DFT results

ordered Ta0.25Nb0.75Ru (P4/mmm, no. 123)
functional: DFT (r2SCAN)
formation enthalpy: -0.28 eV atom⁻¹

La0.733Y0.267Ir3B2 (P6/mmm, no. 191), statistically disordered mixed crystal
functional: DFT (r2SCAN)
formation enthalpy: -0.72 eV atom⁻¹

Ba2RhSn (R3m, no. 160)
functional: r²SCAN+rVV10
formation enthalpy: -0.50 eV atom⁻¹

Sr1.5Ca1.5SiO (Pnma), random alloy
functional: r²SCAN+rVV10
formation enthalpy: -1.58 eV atom⁻¹

Hf5S8 (R-3m, no. 166)
functional: DFT (r2SCAN)
formation enthalpy: -1.78 eV atom⁻¹

Lu2Ru1.25Sn0.75O7 (Fd-3m, no. 227), statistically disordered mixed crystal
functional: DFT (r2SCAN)
formation enthalpy: -2.55 eV atom⁻¹

Ge0.633Ru0.367Te (R3m, no. 160), statistically disordered mixed crystal
functional: r²SCAN+rVV10
remark: The cell didn't keep the structure that is given, since its atoms moved up to 1.5 Å from their sites, so its values are those of a distorted form
formation enthalpy: 0.09 eV atom⁻¹

TiAs (P63/mmc, no. 194)
functional: DFT (r2SCAN)
formation enthalpy: -1.06 eV atom⁻¹

pyrochlore La2Zr2O7
functional: DFT (r2SCAN)
formation enthalpy: -3.80 eV atom⁻¹
lab value: formation enthalpy -4102 kJ/mol (powder, 298 K, high-temperature oxide melt drop solution calorimetry)

Sr0.25Ba0.75Bi2Ta2O9 (I4/mmm), random alloy
functional: DFT (r2SCAN)
remark: The cell didn't keep the structure that is given, since the atoms of one kind of site moved 0.51 Å together, so its values are those of a distorted form
formation enthalpy: -2.58 eV atom⁻¹

GeV4Se8 (I-4m2, no. 119)
functional: DFT (r2SCAN)
formation enthalpy: -0.84 eV atom⁻¹

Zr2Ru3Si4 (C2/c, no. 15)
functional: DFT (r2SCAN)
formation enthalpy: -0.92 eV atom⁻¹

Mn0.75Co0.25Sn2 (I4/mcm, no. 140), statistically disordered mixed crystal
functional: DFT (r2SCAN)
formation enthalpy: 0.04 eV atom⁻¹

CaAl2Ga2O7 (C2/c, no. 15), statistically disordered mixed crystal
functional: DFT (r2SCAN)
formation enthalpy: -2.81 eV atom⁻¹

Tl2FeCl2F2 (C2/m)
functional: r²SCAN+U+rVV10
formation enthalpy: -1.73 eV atom⁻¹

RhSbTe4 (P2/m)
functional: r²SCAN+rVV10
formation enthalpy: -0.26 eV atom⁻¹

Zr5Te4 (I4/m, no. 87)
functional: DFT (r2SCAN)
formation enthalpy: -0.96 eV atom⁻¹

Nd2BiN (P4/nmm, no. 129)
functional: r²SCAN+rVV10
formation enthalpy: -1.43 eV atom⁻¹

CuIrO4 (Cmmm, no. 65)
functional: DFT (r2SCAN)
formation enthalpy: -0.74 eV atom⁻¹

mawsonite (Cu6Fe2SnS8)
functional: DFT (r2SCAN)
formation enthalpy: -0.45 eV atom⁻¹

LiInMo3O8 (P3m1, no. 156)
functional: DFT (r2SCAN)
formation enthalpy: -2.13 eV atom⁻¹

Bi6Sb2Te9 (R-3m, no. 166), statistically disordered mixed crystal
functional: r²SCAN+rVV10
formation enthalpy: -0.21 eV atom⁻¹

Ag2GaBS4 (I-4)
functional: DFT (r2SCAN)
formation enthalpy: -0.48 eV atom⁻¹

V0.75La0.25Pd3 (Pm-3m), random alloy
functional: DFT (r2SCAN)
formation enthalpy: -0.38 eV atom⁻¹